First-principles data

Formula & Symmetry & Case & measured & Functional & Remark & Calculated widest gap near the Fermi level [eV] & Calculated gap between filled and empty levels [eV] \\
\hline
BaSe3 & P-421m & neutral selenium vacancy defect (6-fold site), 32-atom cell & undoped BaSe3 (P-421m): band gap = 1.6 eV (powder, optical absorption edge) & HSE06@PBE & - & 1.583 & 1.583 \\
GeSiO4 & P-421m & germanium-site antimony, 1 in 4 & - & DFT (LDA) & - & 1.504 & 0.000 \\
MnBi2Se4 & P-1 & bismuth-site antimony (7-fold site), 1 in 8 & - & DFT (r2SCAN) & not the ground state & 0.966 & 0.966 \\
LuTaO4 & P2/c & - & - & DFT-PBE & - & 4.349 & 4.349 \\